We ran r2SCAN+U on RbTlFe$_{2}$O$_{4}$ [R$\bar{3}$] and found that its volume is 16.5 Å3/atom.
When Lu$_{3}$Zn$_{2}$P$_{3}$S$_{2}$ [R$\bar{3}$m] is calculated with r2SCAN+rVV10, the volume is 20.4 Å3/atom.
We ran DFT-r2SCAN on Mg2SiS4 [Pnma] and found that its volume is 23.9 Å3/atom.
We ran DFT-r2SCAN on NaLuF$_{4}$ [P3] and found that its volume is 11.6 Å3/atom.
We ran DFT-PBE on ZrTiB$_{4}$ [P6/mmm] and found that its volume is 9.4 Å3/atom.
When Li3RhO3 [Cm] is calculated with DFT-r2SCAN, the volume is 8.8 Å3/atom.
We ran r2SCAN+rVV10 on LiBeP [P4/nmm] and found that its volume is 13.0 Å3/atom. Experimentally, it has a volume of 13.15 Å³/atom (diffraction).
We ran DFT-r2SCAN on Ru5Si3 [Pbam] and found that its volume is 12.9 Å3/atom.
We ran r2SCAN+rVV10 on Sr2CuAlO4 [Fmm2] and found that its volume is 14.8 Å3/atom.
We ran DFT-PBE on Ti2MoAl [Fm-3m] and found that its volume is 16.0 Å3/atom.
When Sr$_{2}$Cu$_{2}$O$_{5}$ [Aem2] is calculated with DFT-r2SCAN, the volume is 12.6 Å3/atom.
When HSI [P2$_{1}$] is calculated with r2SCAN+rVV10, the volume is 24.0 Å3/atom.
We ran DFT-r2SCAN on LaTaOs4Ge3 [I4mm] and found that its volume is 17.1 Å3/atom.
We ran r2SCAN+rVV10 on Cs$_{2}$NbClF$_{6}$ [Fmm2] and found that its volume is 26.0 Å3/atom.
When NaRuIrO$_{6}$ [P2$_{1}$/m] is calculated with DFT-r2SCAN, the volume is 11.1 Å3/atom.
We ran DFT-r2SCAN on Zr$_{5}$Tl$_{3}$ [I4/mcm] (nonmagnetic calculation) and found that its volume is 22.9 Å3/atom.
We ran DFT-r2SCAN on Mn2GeN4 [Fd-3m] and found that its volume is 9.6 Å3/atom.
When Rb$_{3}$Hg$_{4}$F$_{12}$ [Im$\bar{3}$m] is calculated with DFT-r2SCAN, the volume is 18.8 Å3/atom.
We ran r2SCAN+rVV10 on LuOI [P4/nmm] and found that its volume is 22.5 Å3/atom. Experimentally, it has a volume of 22.80 Å³/atom (293 K, diffraction).
When Ti$_{4}$Fe$_{3}$Ir [Im$\bar{3}$m] is calculated with DFT-r2SCAN, the volume is 13.9 Å3/atom.
When LiOsN2 [P63/mmc] is calculated with DFT-r2SCAN, the volume is 9.5 Å3/atom.
When CsTiF$_{4}$ [P4/mmm] is calculated with r2SCAN+U, the volume is 17.8 Å3/atom. In the lab, CsTiF4 (P4/nmm) shows a volume of 16.91 Å³/atom (diffraction).
We ran DFT-PBE on Li$_{2}$Ti$_{2}$O$_{5}$ [Ccc2] and found that its volume is 14.2 Å3/atom.
We ran DFT-r2SCAN on Y$_{2}$NiSn$_{6}$ [Cmmm] and found that its volume is 24.2 Å3/atom.
We ran r2SCAN+U on Cr$_{2}$TaO$_{6}$ [P2$_{1}$] and found that its volume is 10.4 Å3/atom.
When YCoC [P4$_{2}$/mmc] is calculated with DFT-PBE, the volume is 15.2 Å3/atom.
We ran r2SCAN+rVV10 on AlCrO$_{2}$(OH)$_{2}$ [P3m1] and found that its volume is 8.2 Å3/atom.
We ran DFT-r2SCAN on CsTiVF$_{6}$ [Imma] and found that its volume is 16.3 Å3/atom.
When HfTa$_{2}$O$_{6}$F$_{2}$ [Cm] is calculated with DFT-r2SCAN, the volume is 12.6 Å3/atom.
When GdRuB$_{4}$ [Cmmm] is calculated with DFT-r2SCAN, the volume is 10.3 Å3/atom.
When PdO$_{2}$ [Pnnm] (nonmagnetic calculation) is calculated with DFT-r2SCAN, the volume is 10.4 Å3/atom.
We ran DFT-PBE on BaFe$_{2}$O$_{4}$ [P$\bar{3}$1m] and found that its volume is 15.8 Å3/atom. When BaFe2O4 (Cmc21) is measured, the volume is 15.47 Å³/atom (diffraction).